First-principles data

| Compound | Space group | experimental value | Method | Remark | net magnetic moment μ [Bohr magnetons per atom] |
|---|---|---|---|---|---|
| YMoO3 | Pnma | - | r2SCAN+U | - | 0.00 |
| Nd2S3 | Pnma | - | DFT (r2SCAN) | 4f moments left out | 0.00 |
| glaserite-type MoTl2O4 | P-3m1, no. 164 | - | r2SCAN+rVV10 | - | 0.00 |
| TaPbSe2 | P-6m2, no. 187 | - | r2SCAN+rVV10 | - | 0.00 |
| orthorhombic SnCaO3 | - | - | r2SCANh | - | 0.00 |
| Ho7S8 | Fm-3m, no. 225 | - | DFT (r2SCAN) | 4f moments left out | 0.00 |
| Mo3Mn3C | Fd-3m | - | DFT (r2SCAN) | - | 0.41 |
| Sr4Se3 | Pm-3m | - | DFT (r2SCAN) | - | 0.00 |
| Nb2Te2Se | C2/m, no. 12 | - | DFT (LDA) | - | 0.00 |
| CsTe2O6 | R-3m, no. 166 | - | hybrid DFT (HSE06) | - | 0.00 |
| TaV3O6 | R3 | - | r2SCAN+U | - | 0.20 |
| TiW3 | Fm-3m | - | DFT (r2SCAN) | - | 0.00 |
| AgInSe2O8 | C2/m, no. 12 | - | DFT (r2SCAN) | - | 0.00 |
| NiTaAs | Pnma, no. 62 | - | DFT (LDA) | - | 0.00 |
| Ag2IrSc3 | Cmmm, no. 65 | - | DFT (r2SCAN) | - | 0.00 |
| CdSO4 | Cmcm, no. 63 | - | hybrid DFT (HSE06) | - | 0.00 |
| Au2SrS2 | I41/amd, no. 141 | - | HSEsol | - | 0.00 |
| LuNbN2 | Pnma | - | DFT (r2SCAN) | - | 0.00 |
| AgAlSeS | I212121 | - | r2SCAN+rVV10 | - | 0.00 |
| HgCu2O4 | P-1, no. 2 | - | DFT (r2SCAN) | - | 0.00 |
| In4BiTe3 | Pm-3m, no. 221 | - | r2SCAN+rVV10 | - | 0.00 |
| Sc2TaCo3 | P-3m1 | - | r2SCAN+rVV10 | - | 0.36 |
| LaMnC | P4/nmm | - | r2SCAN+rVV10 | the magnetic order is undecided | 0.58 |
| Co5Y2B4 | Fmmm, no. 69 | - | DFT (r2SCAN) | - | 0.04 |
| Sc2In2Se | R-3m | - | DFT (r2SCAN) | - | 0.00 |
| ZnMgTeSe | R3m, no. 160 | - | hybrid DFT (HSE06) | - | 0.00 |
| CuC2S2O6F6 | P-1, no. 2 | - | r2SCAN+U+rVV10 | - | 0.00 |
| TiBa2Si2O8 | P4bm, no. 100 | - | DFT-PBEsol | - | 0.00 |
| Y2CrSbO7 | Imma | Y2CrSbO7 (pyrochlore, Cr/Sb disordered, Fd-3m): saturation moment per atom 0.2355 μB (powder, in a saturating field, SQUID magnetometry) | DFT (r2SCAN) | the magnetic order is undecided | 0.27 |
| Sb4Se2S | R-3m | - | r2SCAN+D4 | - | 0.00 |
| Li2BaMg2Si2 | R-3m | - | rev-vdW-DF2 | - | 0.00 |
| Pr2Ca | I4/mmm, no. 139 | - | DFT (r2SCAN) | 4f moments left out; the magnetic order is undecided | 0.02 |